DFT results

| Crystal | Symmetry | Theory | Result | experiment |
|---|---|---|---|---|
| rhombohedral Mg$_5$S$_6$ | R-3m, rhombohedral | DFT-HSE06 | calculated minimum direct band gap 2.99 eV; D$_{calc}$ 2.60 g/cm^3; energy above the convex hull of competing phases 50 meV/atom | - |
| Ba2PN3 | Cmcm | DFT-HSE06 | calculated minimum direct band gap 2.67 eV; calculated E$_{gap}$ with SO coupling 2.61 eV | - |
| tetragonal Ba$_2$CuO$_3$ScTe | P4/nmm, tetragonal | DFT-HSE06 | calculated minimum direct band gap 2.13 eV; calculated E$_{gap}$ with SO coupling 1.90 eV | - |
| rhombohedral SeTe$_2$Y$_2$ | R-3m, rhombohedral | DFT-HSE06 | calculated minimum direct band gap 1.85 eV; calculated E$_{gap}$ with SO coupling 0.95 eV | - |
| monoclinic CsIn$_2$Te$_4$ | C2/m, monoclinic | DFT-HSE06 | calculated minimum direct band gap 0.52 eV | - |
| orthorhombic NbO$_5$P | P2$_1$2$_1$2$_1$, orthorhombic | DFT-HSE06 | calculated minimum direct band gap 4.35 eV; calculated E$_{gap}$ with SO coupling 4.28 eV | - |
| Cs$_2$I$_6$Ti double perovskite | - | DFT-HSE06 | calculated minimum direct band gap 1.90 eV | - |
| cubic antiperovskite Mg$_3$NSb | - | r2SCANh | calculated minimum direct band gap 1.77 eV; calculated E$_{gap}$ with SO coupling 1.53 eV; D$_{calc}$ 4.25 g/cm^3; energy above the convex hull of competing phases -39 meV/atom | Mg3NSb (Pm-3m): smallest direct gap = 1.3 eV (film, 295 K, optical absorption onset) |
| monoclinic Lu$_2$Se$_3$ | C2/m, monoclinic | r2SCAN+D4 | calculated minimum direct band gap 2.27 eV | - |
| monoclinic ordered K$_{0.5}$Li$_{0.5}$CuSi$_2$O$_6$ | C2/m, monoclinic | HSEsol | calculated minimum direct band gap 2.99 eV; D$_{calc}$ 3.40 g/cm^3; energy above the convex hull of competing phases 60 meV/atom | - |
| orthorhombic Cd$_3$S$_2$Te | Fdd2, orthorhombic | DFT-HSE06 | calculated minimum direct band gap 1.67 eV; calculated E$_{gap}$ with SO coupling 1.56 eV | - |
| tetragonal CuMg$_4$O$_{12}$V$_3$ | I-42d, tetragonal | DFT-HSE06 | calculated minimum direct band gap 2.62 eV | - |
| cubic Mn$_2$O$_7$Y$_2$ | Fd-3m, cubic | DFT-HSE06 | calculated minimum direct band gap 2.78 eV; D$_{calc}$ 5.52 g/cm^3; energy above the convex hull of competing phases -21 meV/atom | - |
| triclinic Mg$_7$Ni$_4$O$_{17}$V$_4$ | P1, triclinic | DFT-HSE06 | calculated minimum direct band gap 2.85 eV; D$_{calc}$ 4.68 g/cm^3; energy above the convex hull of competing phases 81 meV/atom | - |
| monoclinic Cs$_2$MoO$_{12}$PbW$_2$ | C2, monoclinic | DFT-HSE06 | calculated minimum direct band gap 3.85 eV | - |
| triclinic Ni$_3$O$_{12}$Si$_4$ | P-1, triclinic | r2SCAN+U | calculated minimum direct band gap 1.03 eV | - |